DFT results

When a Mg dopant on a Zn site (MgZn) (site 1 of 2) in SrZn3 (space group No. 59) (16.7% Mg doping) is calculated with DFT-r2SCAN, the length of lattice vector a is 4.381 Å, the b lattice parameter is 7.097 Å, the c-axis lattice parameter is 6.107 Å, the avg. dopant–NN distance (6 neighbors) is 2.738 Å and the relative variation of the volume per atom is 6.459 %. We ran r2SCAN+D3(BJ) on 2H-TaS2 and found that its length of lattice vector a is 3.318 Å and its c-axis lattice parameter is 12.11 Å. In experiments on it, a = 3.316, c = 12.07 Å.